First-principles data

With r2SCAN meta-GGA, we obtain for BiNbO4 in Cmc21 (+0.75% uniaxial strain along [010]) a cell volume per atom of 14.0 Å³/atom. Experimentally, unstrained BiNbO4 (P-1) has a volume of 13.55 Å³/atom (diffraction).

Calculations on Hg3ZnTe4 in I-42m with HSE06 hybrid DFT yield a cell volume per atom of 33.6 Å³/atom.

With DFT (PBEsol), we obtain for Ba2Ag5AsSe5S in #8 a cell volume per atom of 23.6 Å³/atom.

Calculations on TiZrV2N4 in #156 with TPSS yield a cell volume per atom of 11.6 Å³/atom.

With r2SCAN+rVV10+SOC, we obtain for LaCuAl in #189 a cell volume per atom of 21.0 Å³/atom.

Calculations on BeO (beryllium oxide) in #223 (at p = 5 GPa) with DFT (PBEsol) yield a cell volume per atom of 8.2 Å³/atom. Experiment gives BeO (P63mc) at ambient pressure a volume of 6.90 Å³/atom (diffraction).

With vdW-DF-cx, we obtain for Sc2SbBi in #194 (at p = 1.5 GPa) a cell volume per atom of 25.5 Å³/atom.

With HSE06 hybrid DFT, we obtain for cubic calcium metagermanate perovskite a cell volume per atom of 10.4 Å³/atom. As measured, CaGeO3 (Pnma) has a volume of 10.32 Å³/atom (diffraction).

With HSE06 hybrid DFT, we obtain for CaRhF6 in #148 (remark: doubtful: it relaxed to a cell whose proportions differ from the given one's by over 8%) a cell volume per atom of 16.3 Å³/atom.

Calculations on C49 zirconium disilicide (at p = 12 GPa) with HSE06 hybrid DFT yield a cell volume per atom of 15.3 Å³/atom. Experimentally, ZrSi2 (Cmcm) at ambient pressure has a volume of 16.79 Å³/atom (diffraction).

Calculations on Rb2CuBi in #63 with PET-OMat-S (machine-learned potential) yield a cell volume per atom of 39.0 Å³/atom.

Calculations on CdHg2Be2O5 in #160 with r2SCAN meta-GGA yield a cell volume per atom of 12.1 Å³/atom.

Calculations on TaB2 (tantalum diboride) in #194 with DFT-LDA yield a cell volume per atom of 9.4 Å³/atom. Measurements on TaB2 (P6/mmm) find a volume of 8.81 Å³/atom (diffraction).

Calculations on Ta2PtAg3 in #166 with HSE06 hybrid DFT yield a cell volume per atom of 17.2 Å³/atom.

With HSE06+D3(BJ), we obtain for ordered Cd0.25Hg0.75O in #6 a cell volume per atom of 15.2 Å³/atom.

Calculations on MoS2 (molybdenum disulfide) in #136 with DFT (PBEsol) yield a cell volume per atom of 17.9 Å³/atom. In experiments on MoS2 (R3m), the volume is 17.68 Å³/atom (diffraction).